DFT results

Task: estimate the r2SCAN+rVV10 result for the K-Li-Al-Bi compound K2LiAlBi2 (space group Ibam, no. 72).
Answer: calculated band gap E_g 1.13 eV

Task: estimate the HSE06 hybrid DFT result for V2Si2O7 (space group P-1, no. 2).
Answer: calculated band gap E_g 3.24 eV

Task: estimate the HSE06 hybrid DFT result for the strontium copper palladium fluoride SrCuPdF6 (space group P312, no. 149).
Answer: calculated band gap E_g 4.12 eV

Q: What does HSE06 hybrid DFT give for vacancy-ordered double perovskite cesium hexachloroplatinate(IV) (space group Fm-3m, no. 225)?
A: The calculated band gap E_g is 3.31 eV.
As measured, Cs2PtCl6 (Fm-3m) has an optical gap of 2.16 eV (powder).

Task: estimate the r2SCAN meta-GGA result for the rhodium titanium germanide Rh2TiGe (space group I4/mmm, no. 139).
Answer: calculated band gap E_g 0.00 eV

Q: What does HSE06 hybrid DFT give for the strontium scandium gallium selenide Sr2ScGaSe5 (space group Cmc21, no. 36)?
A: The calculated band gap E_g is 2.23 eV.

Task: estimate the r2SCAN+rVV10 result for TeSeBr (space group Cmcm, no. 63).
Answer: calculated band gap E_g 0.00 eV

Q: What does r2SCAN+rVV10 give for C26H34N4 (space group P-1, no. 2)?
A: The calculated band gap E_g is 1.77 eV.

Task: estimate the r2SCAN meta-GGA result for BaSn2 (space group P63/mmc).
Answer: calculated band gap E_g 0.00 eV

Task: estimate the HSE06 hybrid DFT result for K2Li2PaS4 (space group C2/m).
Answer: calculated band gap E_g 2.21 eV

Q: What does r2SCAN+U give for the lithium neptunium oxide Li3NpO4 (space group I4/mmm, no. 139)?
A: The calculated band gap E_g is 1.97 eV.

Task: estimate the r2SCAN meta-GGA result for the Ba-Cu-Sn compound BaCuSn3 (space group I4mm, no. 107).
Answer: calculated band gap E_g 0.00 eV

Task: estimate the HSE06 hybrid DFT result for TlAg2PdF8 (space group Cmmm).
Answer: calculated band gap E_g 1.61 eV

Q: What does HSE06 hybrid DFT give for Pb2HfO6 (space group P42/mnm)?
A: The calculated band gap E_g is 2.10 eV.

Q: What does HSE06 hybrid DFT give for CeRhSb (space group F-43m)?
A: The calculated band gap E_g is 0.87 eV.

Task: estimate the HSE06 hybrid DFT result for ordered MgTe0.2Se0.8 (space group I-4m2, no. 119).
Answer: calculated band gap E_g 2.81 eV

Task: estimate the HSE06 hybrid DFT result for the americium magnesium iron hydride AmMg2FeH8 (space group P-3m1, no. 164).
Answer: calculated band gap E_g 0.36 eV

Q: What does r2SCAN meta-GGA give for the samarium cobalt germanide SmCo2Ge2 (space group I4/mmm, no. 139) (remark: 4f levels left out)?
A: The calculated band gap E_g is 0.00 eV.

Q: What does HSE06 hybrid DFT give for the sodium thallium indium bromide Na3TlIn2Br6 (space group C2/m, no. 12)?
A: The calculated band gap E_g is 2.98 eV.

Q: What does HSE06 hybrid DFT give for the strontium chromium selenide SrCr4Se8 (space group R-3m, no. 166)?
A: The calculated band gap E_g is 0.00 eV.

Task: estimate the r2SCAN+U result for Fr2LiMn3F12 (space group R-3).
Answer: calculated band gap E_g 1.90 eV

Q: What does r2SCAN+rVV10 give for C5H10N7NaO2 (space group P-1)?
A: The calculated band gap E_g is 5.34 eV.

Task: estimate the r2SCAN+rVV10 result for the cobalt rhodium selenide Co3RhSe8 (space group C2/m, no. 12).
Answer: calculated band gap E_g 0.00 eV

Task: estimate the HSE06 hybrid DFT result for the potassium cerium neptunium selenide K3Ce2NpSe6 (space group C2/m, no. 12).
Answer: calculated band gap E_g 2.05 eV